Computed values

Calculations on the tantalum nickel silicide TaNiSi in F-43m with LDA yield a theoretical band gap of 0.0 eV. Calculations on Bi3O4I in P4/mmm with LDA yield a volume per atom of 18 A^3/atom. With PBEsol, we obtain for intermetallic Fe6Ir2RhAu3 in C2/m a heat of formation of 0.1 eV atom⁻¹. With PBEsol, we obtain for intermetallic AuBi in Cmcm a mean density of states in a window of roughly ±0.2 eV centred on E_F of 0.449 states/eV per atom, an average v_F of 7.963 10⁵ m/s, a G_Hill of 8.72 GPa, an E_VRH of 24.87 GPa, an isotropic Poisson ratio (VRH) of 0.426 and a polycrystalline longitudinal elastic wave velocity v_l of 2.258 km s⁻¹. Calculations on the tungsten phosphide WP in P-6m2 with HSE06 (remark: doubtful: it includes the strain energy of another functional's geometry) yield a ΔE relative to Pnma of -35.93 meV/atom. Calculations on intermetallic MgScCuSn in F-43m with BLYP yield a volume per atom of 20 A^3/atom. With MS1, we obtain for the cesium sodium mercury selenide CsNaHgSe2 in I-4m2 a heat of formation of -0.9 eV atom⁻¹. Calculations on the vanadium sulfide V3S2 in I4/mmm with WC yield a mean density of states in a window of roughly ±0.2 eV centred on E_F of 0.697 states/eV per atom. Calculations on InGaAs2 in Pmm2 with PBEsol (remark: without LO-TO splitting) yield a highest-frequency Γ mode without LO–TO splitting of 196 cm⁻¹. Measurements on CuGaSe2 (I-42d) find a highest zone-centre phonon of 257 cm⁻¹ (polarised infrared reflectivity). With HSE06, we obtain for chalcopyrite CuGaSe2 (remark: without LO-TO splitting) a highest-frequency Γ mode without LO–TO splitting of 248 cm⁻¹. With DD-PBE0, we obtain for Ga2Al2P3Sb in Amm2 a theoretical smallest direct gap of 0.759 eV. With TASK, we obtain for Pt2S3Se in Pm (at the lattice parameters of Sn2S3Se) a theoretical band gap of 1.5 eV. With PET-OMAD-S (machine-learned potential), we obtain for Pb7STe6 in R-3m a lowest optical-branch frequency at the BZ center (negative for an imaginary mode) of 22.91 cm⁻¹. With HSE06, we obtain for the cesium scandium telluride CsScTe2 in P63/mmc a theoretical band gap of 1.7 eV. Calculations on Mg2Zn3Al in R-3m (+1.6% biaxial strain in the (0001) plane) with r2SCAN (remark: doubtful: the k-mesh, or the interpolation on it, may be too coarse; without LO-TO splitting) yield a highest-frequency Γ mode without LO–TO splitting of 358 cm⁻¹. Calculations on the calcium strontium oxide Ca3SrO4 in Cmmm with PBEsol yield a harmonic mean of the directional hole effective masses of 0.818 m_e, a G_Hill of 72.73 GPa, an E_VRH of 178.4 GPa, an isotropic Poisson ratio (VRH) of 0.227 and a polycrystalline longitudinal elastic wave velocity v_l of 7.261 km s⁻¹.